First-principles data

## Cu2Si2U [#129]
PBEsol+SOC results
density of states within about 0.2 eV of the Fermi energy: 1.458 states/eV per atom
highest spin magnetic moment among all atomic sites: 1.633 μ_B
largest orbital moment magnitude on any atom: 2.329 μ_B
observed: Cu2Si2U (I4/mmm): ordered moment 2 μB (for U, neutron powder diffraction)

## HfS5TeW2 [#156]
rVV10 results
cell volume per atom: 21.0 Å^3/atom

## C4Nb2TaTi [#10], strained +3.6% in shear between [100] and [010]
MACE-MPA-0 (machine-learned potential) results
energy relative to the unstrained structure: 8.885 meV atom⁻¹
shearing stress (τ): 7.155 GPa

## SrSn2Te3 [Immm]
PBEsol results
bulk modulus B_0: 42 GPa

## Sn6S5 [C2/m], +0.8% uniaxial strain along [001]
CHGNet 0.3.0 (machine-learned potential) results
remark: doubtful: it relaxed to a cell whose proportions differ from the given one's by over 8%
cell volume per atom: 26.0 Å^3/atom

## Co3Fe2Pt [#164]
WC results
magnetic moment: 1.72 Bohr magnetons per atom

## ordered Ga0.875Al0.125Te0.125Se0.875 [#156], external pressure of 4 GPa
r2SCAN+D3(BJ) results
calculated VBM–CBM gap: 0.80 eV

## MgO6PbTaY [#216]
optB86b-vdW results
remark: doubtful
hole effective mass m_h* harmonically averaged over directions: 1.360 mₑ

## BiO3Sc [#9], external pressure of 10 GPa
HSEsol results
calculated minimum direct energy gap: 3.598 eV

## CoMo2Ru7 [#156]
r2SCAN results
magnetic moment: 0.12 Bohr magnetons per atom

## ordered Cu3Sn0.5Ge0.5 [#123]
PBEsol results
cell volume per atom: 13.0 Å^3/atom

## Ag2Sb4Sr3Zn2 [#164]
PBEsol results
calculated VBM–CBM gap: 0.00 eV